First-principles data

AuAlSe$_{2}$ (C2, #5) by DFT-r2SCAN → mean atomic volume 24.1 A^3/atom
Cd$_{2}$Al$_{6}$Te$_{11}$ (C2, #5) by r2SCAN+rVV10 → mean atomic volume 32.3 A^3/atom
Ca$_{2}$MgSn$_{2}$S$_{5}$ (R$\bar{3}$m, #166) by r2SCAN+rVV10 → mean atomic volume 22.6 A^3/atom
SrYSc4Ga2Si2S2 (Pmmn) by DFT-PBEsol → mean atomic volume 20.0 A^3/atom
AcOBr (actinium oxybromide) (P4/nmm, #129) by r2SCAN+rVV10 → mean atomic volume 23.0 A^3/atom [experiment: volume 22.62 Å³/atom (diffraction)]
GeTeO$_{5}$ (P2$_{1}$/c, #14) by r2SCAN+rVV10 → mean atomic volume 10.3 A^3/atom
Ti$_{28}$CuC$_{24}$ (R$\bar{3}$, #148), ISPIN = 1 by DFT-r2SCAN → mean atomic volume 11.0 A^3/atom
Hg2Cd2Te3Se (Pmm2) by r2SCAN+rVV10 → mean atomic volume 33.1 A^3/atom